Calculated properties

Task: estimate the revPBE result for AlBP2 (space group P-4m2).
Answer: cell volume per atom 16.3 A^3/atom

Q: What does DFT-PBE give for ZrSn3S6Te2 (space group Cm) (+3.6% biaxial strain in the (001) plane)?
A: The cell volume per atom is 29.1 A^3/atom.

Q: What does PET-OMAD-S (machine-learned potential) give for TiTaMo2 (space group P4/mmm)?
A: The cell volume per atom is 15.8 A^3/atom.

Q: What does DFT-PBE give for Li2Co3NbO8 (space group R-3m)?
A: The cell volume per atom is 9.9 A^3/atom.

Q: What does DFT-PBEsol give for Pb2ZrTiO6 (space group I4mm)?
A: The cell volume per atom is 13.3 A^3/atom.

Task: estimate the DFT-PBEsol result for HfSiSe (space group P4/nmm) (+1% biaxial strain in the (001) plane).
Answer: cell volume per atom 17.8 A^3/atom
In the lab, unstrained HfSiSe (P4/nmm) shows a volume of 18.27 Å³/atom (diffraction).

Task: estimate the DFT-PBEsol result for SnGe3 (space group P-6m2) (+1% biaxial strain in the (0001) plane).
Answer: cell volume per atom 26.1 A^3/atom

Q: What does DFT-PBEsol give for CuSbS2 (space group Pnma)?
A: The cell volume per atom is 20.0 A^3/atom.
Measurements on it find a volume of 20.70 Å³/atom (diffraction).

Q: What does rigid-ion Morse (force field) give for GeSi2O6 (space group C2) (+1.5% biaxial strain in the (100) plane)?
A: The cell volume per atom is 14.1 A^3/atom.

Task: estimate the MACE-MPA-0 (machine-learned potential) result for HfNbSi2 (space group Pmmn).
Answer: cell volume per atom 16.6 A^3/atom

Q: What does DFT-PBEsol give for Cs2TiCl3Br3 (space group R3m) (at 4.5 GPa)?
A: The cell volume per atom is 25.9 A^3/atom.

Task: estimate the DFT-PBEsol result for SbTe (space group P63/mmc) (started as NiAs type).
Answer: cell volume per atom 29.4 A^3/atom

Q: What does DFT-PBEsol give for MgHg3Zn2Te6 (space group P3m1)?
A: The cell volume per atom is 32.2 A^3/atom.

Task: estimate the DFT-PBE result for baddeleyite-type TiO2 (space group P21/c) (+1.6% biaxial strain in the (001) plane).
Answer: cell volume per atom 10.2 A^3/atom
As measured, unstrained TiO2 (P21/c) has a volume of 8.68 Å³/atom (diffraction).

Task: estimate the PET-OMAD-S (machine-learned potential) result for Mg2Ni3O8 (space group P63mc).
Answer: cell volume per atom 9.8 A^3/atom

Task: estimate the MACE-MPA-0+D3(BJ) (machine-learned potential) result for Mg5Zn3Se8 (space group R3m).
Answer: cell volume per atom 19.4 A^3/atom